DFT results

TiVC [Cm]; PET-OMAD-S (machine-learned potential) (remark: without LO-TO splitting); highest Γ-point phonon frequency: 700 1/cm
ordered In₂P₀.₅As₀.₅Bi [P4̄2m]; r2SCAN (remark: without LO-TO splitting); highest Γ-point phonon frequency: 269 1/cm
Be3ZnS3Se [P3m1]; r2SCAN (remark: without LO-TO splitting); highest Γ-point phonon frequency: 629 1/cm
Ca₃As₂P [P6̄2m]; HSE06 (remark: without LO-TO splitting); highest Γ-point phonon frequency: 412 1/cm
Ca₂Zn₃STe₄ [R3m]; PBEsol (remark: without LO-TO splitting); highest Γ-point phonon frequency: 294 1/cm
Al₂B₆N₅P₃ [P3m1], -1.5% (0001) biaxial strain; PBEsol (remark: without LO-TO splitting); highest Γ-point phonon frequency: 1059 1/cm
Rb3Bi3Te2SSe3 [Cm], on the lattice of K3Bi3Te2SSe3; PET-OMat-S (machine-learned potential) (remark: without LO-TO splitting); highest Γ-point phonon frequency: 193 1/cm
Cu₁₀CoNi [I4/mmm], lattice fixed to that of Ir₁₀CoNi; PET-OMat-S (machine-learned potential) (remark: without LO-TO splitting); highest Γ-point phonon frequency: 175 1/cm
TaTiSb [P4/nmm]; PET-MAD-S 1.6 (machine-learned potential) (remark: without LO-TO splitting); highest Γ-point phonon frequency: 336 1/cm
Ga3AlAs3Sb [R3m], +2.4% shear strain between [0001] and [1-100]; PET-OMat-S+D3(BJ) (machine-learned potential) (remark: without LO-TO splitting); highest Γ-point phonon frequency: 345 1/cm
Y2PSb [P4/mmm]; r2SCAN (remark: without LO-TO splitting); highest Γ-point phonon frequency: 213 1/cm
Sc₄CS₂ [Cmmm]; SevenNet-l3i5 (machine-learned potential) (remark: without LO-TO splitting); highest Γ-point phonon frequency: 404 1/cm
Ba₆Sr₂MgCa₃ [Imm2], ε_[100] = +1.5%, uniaxial; PBEsol (remark: without LO-TO splitting); highest Γ-point phonon frequency: 129 1/cm
ordered Si₀.₅Sn₀.₅ [P6₃mc], -1.5% (0001) biaxial strain; MACE-MPA-0 (machine-learned potential) (remark: without LO-TO splitting); highest Γ-point phonon frequency: 313 1/cm
ScInAl₂O₆ [P3̄m1]; PBEsol (remark: without LO-TO splitting); highest Γ-point phonon frequency: 775 1/cm
indium monosulfide [R3̄m]; SevenNet-0+D3(BJ) (machine-learned potential) (remark: without LO-TO splitting); highest Γ-point phonon frequency: 307 1/cm; vs experiment: InS (Pnnm): highest zone-centre phonon = 317.6 cm⁻¹ (single crystal, 300 K, Raman scattering)